{"formula": "Ge2In2STe4", "sg": "Cm", "xc": "PET-OMAD-S (machine-learned potential)", "formation energy [eV per atom]": -0.16}
{"formula": "LaCeAl2Sn2", "sg": "P-6m2", "xc": "r2SCAN", "maximum site-projected spin moment [μ_B]": 0.992}
{"formula": "Cu2GaAlO4", "sg": "P-3m1", "case": "biaxially strained by +1% in the (0001) plane", "xc": "GW (G0W0 from PBE)", "calculated lowest direct band-gap energy E_dir [eV]": 3.253}
{"formula": "V2O5", "sg": "I4/mmm", "case": "at p = 5 GPa", "xc": "PBE", "DOS near E_F (about ±0.2 eV) [states/eV per atom]": 0.296}
{"formula": "MoSeS", "sg": "P-3m1", "case": "(0001) biaxial strain, ε_∥ = +3.6%, ε_⊥ = 0", "xc": "PBE+D3(BJ)", "remark": "without LO-TO splitting", "top zone-centre optical mode [cm^-1]": 423, "experiment": "MoSeS (Janus 2H-type monolayer, P3m1): highest zone-centre phonon = 441 cm⁻¹ (monolayer, 298 K, Raman)"}
{"formula": "Rb2ClI", "sg": "R-3m", "xc": "MACE-MPA-0 (machine-learned potential)", "formation energy [eV per atom]": -1.83}
{"formula": "CsRbSnBr6", "sg": "F-43m", "xc": "optB88-vdW", "formation energy [eV per atom]": -1.70}
{"formula": "CuCoAl2", "sg": "Fm-3m", "xc": "PET-OMat-S (machine-learned potential)", "mean atomic volume [Å³/atom]": 12.4}
{"formula": "TiSnS4", "sg": "Cmmm", "xc": "PBEsol", "mean atomic volume [Å³/atom]": 21.0}
{"formula": "Ag5Cl3I2", "sg": "Immm", "case": "(001) biaxial strain, ε_∥ = +3%, ε_⊥ = 0", "xc": "PBE", "calculated electronic band gap [eV]": 0.98}
{"formula": "YSc4GaN6", "sg": "P4mm", "xc": "MACE-MPA-0 (machine-learned potential)", "mean atomic volume [Å³/atom]": 12.0}
{"formula": "SrCaTi2O6", "sg": "Cmcm", "case": "biaxially strained by +2% in the (001) plane", "xc": "PBE", "remark": "doubtful", "m_h* (harmonic average over directions) [m_0]": 1.864}
{"formula": "Hf2CoNi3Si4", "sg": "C222", "xc": "PET-OMat-S (machine-learned potential)", "formation energy [eV per atom]": -0.74}
{"formula": "KLaHf2O6", "sg": "P4/mmm", "case": "at 6 GPa", "xc": "MACE-MPA-0+D3(BJ) (machine-learned potential)", "mean atomic volume [Å³/atom]": 13.4}
{"formula": "fcc Pt", "xc": "LDA", "elastic stiffness c44 [GPa]": 80.65, "Voigt-Reuss-Hill Poisson ratio ν_VRH": 0.396, "polycrystalline P-wave velocity [km/s]": 4.293, "S-wave velocity of the polycrystalline material [km/s]": 1.779, "Debye temperature Θ_D from the average sound velocity [K]": 244.6, "experiment": "C44 = 73.4 GPa (single crystal, 300 K, inelastic X-ray scattering), Poisson's ratio = 0.39 (298 K, annealed), longitudinal speed of sound = 4.08 km/s (ultrasonic), transverse speed of sound = 1.73 km/s (293 K), Debye temperature = 230 K (fcc)"}
{"formula": "WReS4", "sg": "P-6m2", "xc": "PBE+D3(BJ)", "lattice parameter a [Å]": 3.147, "c lattice constant [Å]": 12.01, "crystal density [g/cc]": 8.038, "nearest-neighbor distance averaged over all atoms [Å]": 2.403}